Simulation summary

ordered Si1.5Ge0.5C (space group P3m1) was studied in SCAN, where its mean density of states in a window of roughly ±0.4 eV centred on EF equals 0.174 states/eV per atom.
Within HSE06@PBE, orthorhombic LISe is found to have a calculated lowest direct band-gap energy E_dir of 2.549 eV. Experiment gives it a band gap of 2.83 eV (298 K).
MoTiN2 (space group P-6m2) was studied in PET-OMat-S (machine-learned potential), where its arithmetic mean of the Voigt and Reuss shear moduli equals 202.0 GPa, its Young's modulus (Voigt–Reuss–Hill average) equals 498.9 GPa, its elastic modulus C11 equals 573.9 GPa, its elastic modulus C12 equals 183.7 GPa, its elastic modulus C13 equals 165.7 GPa and its elastic modulus C33 equals 645.4 GPa.
Within RPBE, AgBiS2 (space group R-3m) (started as P-3m1) (remark: doubtful: it includes the strain energy of another functional's geometry) is found to have a structural energy difference relative to the R-3m form of 0.31 meV atom⁻¹.
Within SevenNet-0 (machine-learned potential), NbZr2Ba3O9 (space group P4/mmm) is found to have a bulk modulus K of 152 GPa.
Fe2CoPt (space group Pmm2) was studied in DFT (PBE), where its V/N equals 12.7 Å³ per atom.
1T-HfSe2 (space group P-3m1) (+1.6% uniaxial strain along [11-20]) was studied in rSCAN, where its calculated lowest direct band-gap energy E_dir equals 1.551 eV. Measurements on unstrained HfSe2 (1T, P-3m1) find a smallest direct gap of 2.02 eV (reflectivity).
strontium thioindate (space group Cccm) (+4.5% [010]/[100] shear strain) was studied in DFT (PBE), where its hole conductivity effective mass (directional harmonic mean) equals 0.902 mₑ, its strain-induced change in total energy equals 2.788 meV atom⁻¹ and its shearing stress (τ) equals 0.741 GPa.
Within PET-OMAD-S (machine-learned potential), SnMgAu2Te4 (space group I-42m) (at 1 GPa) is found to have a V/N of 31.8 Å³ per atom.
Within HSE06@PBE, willemite-II trisilicon tetranitride ([111] axis strained by +2%, remaining dimensions unchanged) is found to have a calculated bandgap energy of 5.42 eV. Measurements on unstrained Si3N4 (amorphous) find a band gap of 5.0 eV (stoichiometric).
ReMoW2S8 (space group P3m1) ((11-20)-plane biaxial strain: +0.8%) was studied in PBE+D3(BJ), where its V/N equals 17.4 Å³ per atom.
W3NbS8 (space group Pmm2) ((010)-plane biaxial strain: +0.5%) was studied in PBE+D3(BJ), where its cell length a equals 3.205 angstrom, its cell parameter along the b axis equals 11.96 angstrom, its c lattice constant equals 5.560 angstrom, its density equals 7.018 g/cm3, its average nearest-neighbor distance ⟨dNN⟩ equals 2.416 angstrom and its shortest S–X distance (X in the first shell) equals 2.406 angstrom.
MoW3S8 (space group Imm2) (-3% biaxial strain in the (010) plane, other dimensions held) was studied in DFT-LDA, where its hole conductivity effective mass (directional harmonic mean) equals 0.716 mₑ, its strain-induced change in total energy equals 32.86 meV atom⁻¹ and its half-trace of the in-plane stress tensor (compression negative) equals -11.10 GPa.
Within GFN1-xTB (tight binding), GaIn2BN4 (space group Pm) is found to have a V/N of 12.8 Å³ per atom.
Within DFT-LDA, ScCsRb2F6 (space group I4/m) ((110) biaxial strain, ε∥ = +2.4%, ε⊥ = 0) is found to have a strain-induced change in total energy of 7.555 meV atom⁻¹ and a half-trace of the in-plane stress tensor (compression negative) of 2.510 GPa.
ordered GaAs0.6Sb0.4 (space group R3m) ((11-20)-plane biaxial strain: +2.4%) was studied in DFT (PBEsol), where its strain-induced change in total energy equals 10.00 meV atom⁻¹ and its half-trace of the in-plane stress tensor (compression negative) equals 2.804 GPa.
Within DFT (PBE), MoZrN2 (space group P-6m2) is found to have a V/N of 12.9 Å³ per atom.
Within DFT (r2SCAN), ordered Si0.5Ge0.5O2 (space group P63mc) (remark: doubtful: it includes the strain energy of another functional's geometry) is found to have a heat of formation of -2.33 eV/atom.
hexagonal hafnium diboride (ε_[0001] = +3%, uniaxial) was studied in PET-OMat-S (machine-learned potential), where its minimum optical phonon frequency ω_min at the Γ point (imaginary modes negative) equals 416.4 cm^-1.
gadolinium orthogallate (space group C2/m) was studied in DFT (r2SCAN) (remark: doubtful: it includes the strain energy of another functional's geometry), where its heat of formation equals -2.88 eV/atom.
ordered Mg0.75Zn0.25O (space group P4/mmm) was studied in MACE-MPA-0 (machine-learned potential), where its V/N equals 9.8 Å³ per atom.
Within DFT (r2SCAN), ordered Mg0.2Zn0.8O (space group I-4m2) (at 5 GPa) is found to have an electron effective mass of 0.24 mₑ.
Al6P5N (space group P31m) ((0001)-plane biaxial strain: +1.2%) was studied in DFT (PBEsol), where its perpendicular strain ε⊥ along the (0001) normal equals -0.626 %.
Within DFT (PBEsol), cotunnite-type calcium difluoride (ε_[010] = -1%, uniaxial) is found to have a V/N of 12.2 Å³ per atom. As measured, unstrained CaF2 (Fm-3m) has a volume of 13.59 Å³/atom (diffraction).
Within DFT (r2SCAN), Al4P3N (space group P-43m) is found to have a heat of formation of -0.79 eV/atom.
Within GW (G0W0 from PBE), ordered In0.25Ga0.75S (space group P3m1) is found to have a calculated lowest direct band-gap energy E_dir of 2.246 eV.
PbFe2 (space group P63/mmc) was studied in DFT (PBEsol), where its magnetic moment per atom equals 1.53 μB per atom.
Co4FeAgO8 (space group R3m) was studied in PBE+U, where its cell length a equals 5.865 angstrom and its c lattice constant equals 14.75 angstrom.
barium monosilicide (space group Cmcm) was studied in PBE+D3(BJ)+SOC, where its mean density of states in a window of roughly ±0.2 eV centred on EF equals 0.319 states/eV per atom.
Within DFT (r2SCAN), ZrGeO4 (space group I-4m2) (at 8 GPa) is found to have a calculated lowest direct band-gap energy E_dir of 4.300 eV.
A freestanding sheet of Mo2WS6 (biaxially strained in plane by +1.2%) was studied in hybrid DFT (HSE06), where its VBM depth below vacuum equals 6.25 eV.
fluorite iridium dioxide (space group Fm-3m) was studied in DFT-LDA, where its mean density of states in a window of roughly ±0.2 eV centred on EF equals 0.471 states/eV per atom and its average vF equals 4.571 10⁵ m/s.